First-principles data

Crystal; Symmetry; System; Method; Remark; Result; expt.
BaSr4La4; I4/mmm; -; SevenNet-l3i5 (machine-learned potential); -; "second-order elastic constant C44 7.11 GPa; polycrystalline Poisson's ratio ν (Hill average) 0.402; speed of sound (longitudinal, polycrystalline) 2.505 km/s; isotropic aggregate VS 1.013 km/s; Debye characteristic temperature from elastic data 95.45 K"; -
Na3Mg4Y; #123; -; DFT-PBEsol; -; electronic DOS in a window of about ±0.2 eV centered on the Fermi energy 0.690 states/eV per atom; -
Pb2CdSn2S5; #166; -; DFT-PBEsol; -; formation enthalpy -0.50 eV atom⁻¹; -
C6H8N2O2; #14; biaxially strained by +2% in the (010) plane; r²SCAN+D3(BJ); -; mean atomic volume 8.7 Å³ per atom; unstrained C6H8N2O2 (P21/c): volume 9.31 Å³/atom (293 K, diffraction)
Se2Br; #12; -; HSE06+D3(BJ); -; theoretical min. direct gap 1.566 eV; -
TiVCr2N4; #47; -; DFT-r2SCAN; -; "electronic DOS in a window of about ±0.2 eV centered on the Fermi energy 0.545 states/eV per atom; spin polarization P close to the Fermi level 54.41 %; maximum spin magnetic moment on a single atom 2.793 μ_B"; -
stannous telluride; #62; -; rev-vdW-DF2; -; mean atomic volume 32.1 Å³ per atom; SnTe (Fm-3m): volume 31.11 Å³/atom (diffraction)
Ti4Mo3; Cm; +2% biaxial strain in the (010) plane, other dimensions held; EAM (force field); -; "E_strained − E_unstrained 12.89 meV/atom; average of the two in-plane principal stresses (tension taken as positive) 5.868 GPa"; -
Co5B2; Cmmm; -; rVV10; doubtful: it relaxed to a cell whose proportions differ from the given one's by over 8%; mean atomic volume 9.3 Å³ per atom; -
NiTe2O6F2; #147; lattice fixed to that of PtTe2O6F2; PBEsol+DMFT; -; "largest persistent d-electron local moment in the paramagnet 1.869 μ_B; maximum instantaneous local moment of a d shell 1.912 μ_B"; -
iron digermanide; #140; -; WC; -; magnetic moment 0.40 μ_B/atom; -
Ca2LaInCu2Se6; #6; -; DFT-PBEsol; -; mean atomic volume 23.8 Å³ per atom; -
monoclinic purple tungsten oxide; -; -; DFT-r2SCAN; -; theoretical band gap Eg 0.00 eV; -
TaFe6Ga; #123; uniaxial strain ε = +3% along [001]; DFT-PBEsol; -; "lattice constant a 3.512 Å; length of lattice vector c 7.819 Å; volumetric mass density 10.09 g/cc; mean nearest-neighbour (NN) spacing 2.483 Å; minimum first-shell distance around Ta 2.483 Å; d_max from Ta to its first coordination shell 2.691 Å"; -
TaMoW6; Cmmm; -; DFT-PBEsol; -; theoretical band gap Eg 0.00 eV; -
Zr2NiGa3; R-3m; on the lattice of Zr2AuGa3; PBEsol+DMFT; -; "largest persistent d-electron local moment in the paramagnet 0.164 μ_B; maximum instantaneous local moment of a d shell 1.044 μ_B; mass enhancement m*/m 1.151"; -
Sn5STe4; #44; -; DFT-PBEsol; -; "lattice constant a 4.371 Å; lattice parameter b 30.87 Å; length of lattice vector c 4.457 Å; volumetric mass density 6.274 g/cc; mean nearest-neighbour (NN) spacing 2.968 Å; minimum first-shell distance around S 2.772 Å"; -
LaPdAs; P-6m2; -; AM05; -; mean atomic volume 22.0 Å³ per atom; -
CuAu3Ag2In4Sn2; #25; -; vdW-DF-C09; doubtful: it includes the strain energy of another functional's geometry; configurational energy (Fmm2 ordering taken as zero) 2.534 meV/atom; -
CoCu5Al4; #156; -; SevenNet-l3i5 (machine-learned potential); -; bulk elastic modulus 133 GPa; -
Li3CrH6; #12; -; DFT-r2SCAN; -; formation enthalpy -0.32 eV atom⁻¹; -
Ta3HfO8; I4/mmm; -; DFT-HSE06; -; theoretical band gap Eg 0.00 eV; -
As2TeSeBr2; #6; ordered, space group Pm, 46% unlike pairs; r²SCANh; -; theoretical band gap Eg 1.46 eV; -
Ba2BiPbS6; P4/mmm; -; MACE-MPA-0 (machine-learned potential); without LO-TO splitting; highest optical phonon frequency at Γ 275 cm⁻¹; -
MnPt4CoNi3; Imm2; +3% biaxial strain in the (001) plane, other dimensions held; DFT-HSE06; -; magnetic moment 1.17 μ_B/atom; -
Cd2Pb2SSe2Te; #38; -; DFT-HSE06; doubtful; electron effective mass m* 0.35 m_e; -
Sr2MgH6; #164; -; DFT (LDA); doubtful: it includes the strain energy of another functional's geometry; formation enthalpy -0.60 eV atom⁻¹; -
Rb3RhClF5; Cm; -; DFT-HSE06; doubtful; electron effective mass m* 4.28 m_e; -
MgAu2Ga; #194; -; DFT (LDA); doubtful: it includes the strain energy of another functional's geometry; formation enthalpy -0.48 eV atom⁻¹; -
Ba4Cu8SnBiAs6; #121; -; DFT-PBEsol; -; formation enthalpy -0.49 eV atom⁻¹; -
Rb2LiAuH6; #139; -; DFT-HSE06; -; "theoretical min. direct gap 3.877 eV; direction-averaged hole mass mh (harmonic mean) 0.862 m_e"; -
NiRhF6; #148; -; OFR2; doubtful: the gap is so narrow that the bands may be crossed or inverted; theoretical band gap Eg 0.04 eV; -